Calculated properties

Q: What does r²SCAN0 give for Cs₃Nb₂AsSe₁₁ [Cc]?
A: The lattice constant a is 15.420 Å, the lattice constant b is 14.106 Å, the lattice constant c is 10.347 Å and the cell angle β is 97.70 degrees.

Q: What does rVV10 give for Eu2ZnGe2OS6 [P-421m]?
A: The lattice constant a is 9.420 Å and the lattice constant c is 6.163 Å.
Experiment gives Eu2ZnGe2OS6 (P-421m) a = 9.397, c = 6.159 Å (powder XRD).

Task: estimate the HSE result for rock-salt CaSe.
Answer: lattice constant a 5.940 Å
Experiment gives it a = 5.91 Å (rocksalt).

Q: What does optB88-vdW give for TaPt₃ [P2₁/m]?
A: The lattice constant a is 4.932 Å, the lattice constant b is 5.605 Å, the lattice constant c is 9.397 Å and the cell angle β is 100.61 degrees.

Task: estimate the optB86b-vdW result for CsHoZnTe₃ [Cmcm].
Answer: lattice constant a 4.364 Å, lattice constant b 16.694 Å and lattice constant c 11.552 Å
When it is measured, a = 4.376, b = 16.721, c = 11.582 Å (153 K, X-ray diffraction, on the paper's own axes).

Task: estimate the B3LYP result for Rh₂VSn [I4/mmm].
Answer: lattice constant a 4.246 Å and lattice constant c 7.057 Å
When it is measured, a = 4.062, c = 7.291 Å (diffraction).

Q: What does vdW-DF3-opt2 give for CsGeI₃ [R3m]?
A: The lattice constant a is 8.317 Å and the lattice constant c is 10.420 Å.
In the lab, it shows a = 8.358, c = 10.61 Å (293 K, diffraction).

Q: What does r²SCAN+rVV10 give for hexagonal LaBr₃ [P6₃/m]?
A: The lattice constant a is 7.964 Å and the lattice constant c is 4.509 Å.
Measurements on LaBr3 (P63/m) find a = 7.97, c = 4.51 Å (Y(OH)3 type).

Q: What does r²SCAN0 give for 1T-TiSe2 [P-3m1]?
A: The lattice constant a is 3.563 Å and the lattice constant c is 6.354 Å.
Measurements on it find a = 3.548, c = 5.988 Å (trigonal C6, 298 K).

Task: estimate the MS2 result for Co₂TiSi [Fm3̄m].
Answer: lattice constant a 5.712 Å
Experiment gives Co2TiSi (Fm-3m) a = 5.743 Å.

Task: estimate the GGA-PBEsol result for Ca₂Ge [Pnma].
Answer: lattice constant a 7.504 Å, lattice constant b 4.806 Å and lattice constant c 8.943 Å
Experimentally, Ca2Ge (Pnma) has a = 7.734, b = 4.834, c = 9.069 Å (diffraction, on the paper's own axes).

Q: What does LAK give for V₂GeC [P6₃/mmc]?
A: The lattice constant a is 3.023 Å and the lattice constant c is 12.140 Å.
Measurements on it find a = 3.001, c = 12.25 Å (Cr2AlC type).

Q: What does vdW-DF2 give for lawrencite (FeCl2) [R-3m]?
A: The lattice constant a is 3.658 Å and the lattice constant c is 17.827 Å.
When it is measured, a = 3.58, c = 17.55 Å (CdCl2 type, X-ray powder diffraction).

Q: What does GGA-PBEsol give for ErCl3 [C2/m]?
A: The lattice constant a is 6.778 Å, the lattice constant c is 6.765 Å and the cell angle β is 108.81 degrees.

Task: estimate the rev-vdW-DF2 result for K₂Si₄O₉ wadeite.
Answer: lattice constant a 6.629 Å and lattice constant c 9.594 Å
Measurements on it find a = 6.612, c = 9.51 Å (high-pressure phase K2SiSi3O9).

Task: estimate the HSEsol result for NaSmP₂S₆ [P2₁/c].
Answer: lattice constant a 11.621 Å, lattice constant b 7.293 Å, lattice constant c 10.980 Å and cell angle β 111.98 degrees

Q: What does GGA-PBE give for half-Heusler HfPdSn?
A: The lattice constant a is 6.366 Å.
Measurements on it find a = 6.299 Å (diffraction).

Task: estimate the r²SCAN+rVV10 result for spinel Sn₃N₄ [Fd3̄m].
Answer: lattice constant a 9.016 Å
In experiments on it, a = 9.037 Å (powder, neutron diffraction).

Q: What does OFR2 give for AsI₃ [R3̄] (remark: it relaxed far from the starting structure)?
A: The lattice constant a is 7.097 Å and the lattice constant c is 20.306 Å.
In experiments on it, a = 7.209, c = 21.436 Å (diffraction).

Task: estimate the GGA-PBEsol result for K₂Mo₃O₁₀ [C2/c].
Answer: lattice constant a 14.119 Å, lattice constant b 8.005 Å, lattice constant c 8.820 Å and cell angle β 98.91 degrees

Q: What does rVV10 give for ilmenite NiTiO₃ [R3̄]?
A: The lattice constant a is 5.084 Å and the lattice constant c is 13.871 Å.
Experimentally, it has a = 5.031, c = 13.788 Å (ilmenite, 298 K).

Task: estimate the revPBE result for CaC₂ [I4/mmm].
Answer: lattice constant a 3.946 Å and lattice constant c 6.433 Å
In experiments on CaC2 (I4/mmm), a = 3.88, c = 6.37 Å (CaC2 I, tI6).

Task: estimate the GGA-PBE result for Pb₂(VO)₃(SeO₃)₅ [Pnma].
Answer: lattice constant a 17.542 Å, lattice constant b 10.912 Å and lattice constant c 9.207 Å
Measurements on Pb2(VO)3(SeO3)5 (Pnma) find a = 17.013, b = 10.71, c = 9.059 Å (293 K, diffraction, on the paper's own axes).

Task: estimate the PBE+D3 result for LuCd₄O(BO₃)₃ [Cm].
Answer: lattice constant a 7.956 Å, lattice constant b 15.802 Å, lattice constant c 3.459 Å and cell angle β 99.74 degrees